Calculated properties

Formula & Space group & Case & Method & Remark & Basal-plane ρ$_{e}$-ph at 300 K [micro-ohm cm] & Phonon-limited electrical resistivity ρ$_{c}$ at 300 K [micro-ohm cm] & Total EPC strength λ & Mean free path of electrons at 300 K [nm] & expt. \\
\hline
face-centered cubic gold & - & (001)-plane biaxial strain: -2% & DFT-PBEsol & - & 2.283 & 2.355 & 0.162 & 37.50 & unstrained Au (Fm-3m): resistivity 2.21 μΩ cm (at 293 K), electron–phonon coupling constant 0.13 (femtosecond pump-probe reflectivity); unstrained Au (fcc, Fm-3m): resistivity 2.4 μΩ cm (293 K) \\
fluorite-type cobalt disilicide & Fm$\bar{3}$m, #225 & uniaxial strain ε = -2% along [001] & DFT-r2SCAN & - & 8.725 & 9.260 & 0.386 & 11.13 & unstrained CoSi2 (Fm-3m): resistivity 17.2 μΩ cm (single crystal, 298 K, high residual resistivity from defects), resistivity 15 μΩ cm (single crystal, 298 K, high residual resistivity from defects) \\
CaAl2Ge2 & P-3m1 & - & DFT-PBEsol & doubtful & 44.57 & 89.01 & 0.195 & 14.55 & - \\
hcp hafnium metal & - & P = 4 GPa & DFT-r2SCAN & - & 26.62 & 24.46 & 0.380 & 5.785 & Hf (P63/mmc) at ambient pressure: electron–phonon coupling constant 0.34 (empirical, from tunnelling, Tc and specific heat); Hf (hexagonal, P63/mmc) at ambient pressure: resistivity 32 μΩ cm (single crystal, in the basal plane, 273 K), resistivity 32.7 μΩ cm (single crystal, along c, 273 K) \\
hcp metallic silver & - & initially HCP & DFT-r2SCAN & - & 2.026 & 1.946 & 0.153 & 44.18 & Ag (Fm-3m): resistivity 1.62 μΩ cm (300 K, conductivity), resistivity 1.6 μΩ cm (bulk), electron–phonon coupling constant 0.13 (recommended thermodynamic lambda) \\
YOs2Si2 & I4/mmm & - & DFT-PBEsol & - & 18.32 & 12.54 & 0.334 & 7.545 & - \\
hcp zinc metal & P6$_{3}$/mmc, #194 & - & DFT-PBEsol & - & 5.723 & 4.783 & 0.356 & 18.86 & resistivity 5.9 μΩ cm (hexagonal, single crystal, in the basal plane, 298 K), resistivity 6 μΩ cm (along c, heading says room temperature, text says near 0 C), electron–phonon coupling constant 0.38 (by McMillan's formula, from measured Tc with mu* = 0.13) \\
anti-CdI2-type Ti2O & P-3m1 & - & DFT-r2SCAN & - & 27.69 & 12.46 & 0.247 & 8.318 & - \\
D022 tantalum trialuminide & - & P = 6 GPa & DFT-PBEsol & doubtful & 20.54 & 19.51 & 0.101 & 35.63 & TaAl3 (I4/mmm) at ambient pressure: resistivity 141.9 μΩ cm \\
MoHfC & P3m1, #156 & - & DFT-r2SCAN & doubtful & 121.5 & 167.7 & 0.462 & 2.744 & - \\
Al$_{2}$CaSi$_{2}$ & P$\bar{3}$m1, #164 & using the SrAl$_{2}$Si$_{2}$ cell parameters & DFT-PBEsol & doubtful & 51.30 & 157.5 & 0.190 & 13.94 & - \\
3R-calcium disilicide & R$\bar{3}$m, #166 & P = 2 GPa & DFT-PBEsol & - & 38.19 & 26.30 & 0.166 & 13.51 & CaSi2 (3-layer polytype, R-3m) at ambient pressure: resistivity 33.2 μΩ cm (polycrystal, 273 K) \\
hexagonal close-packed calcium metal & - & unrelaxed symmetry: Cmcm & DFT-r2SCAN & - & 9.112 & 7.267 & 0.140 & 25.73 & Ca (Fm-3m): resistivity 3.6 μΩ cm (298 K, conductivity), resistivity 3.36 μΩ cm (polycrystal, 293 K, handbook value) \\
AlB2-type NbB2 & P6/mmm & at 2 GPa & DFT-r2SCAN & - & 9.480 & 9.371 & 0.782 & 6.973 & NbB2 (P6/mmm) at ambient pressure: resistivity 32 μΩ cm (300 K), electron–phonon coupling constant 0.36 (polycrystal, by McMillan's formula, McMillan formula from calorimetric Tc and Debye temperature); NbB2 (hexagonal, P6/mmm) at ambient pressure: resistivity 32 μΩ cm \\
hexagonal WC & P-6m2 & - & DFT-r2SCAN & - & 12.91 & 12.66 & 0.159 & 25.11 & resistivity 19.2 μΩ cm (WC type), resistivity 20 μΩ cm (hexagonal, 293 K) \\
MoWN & R3m, #160 & - & DFT-PBEsol & - & 28.28 & 42.27 & 0.651 & 3.604 & - \\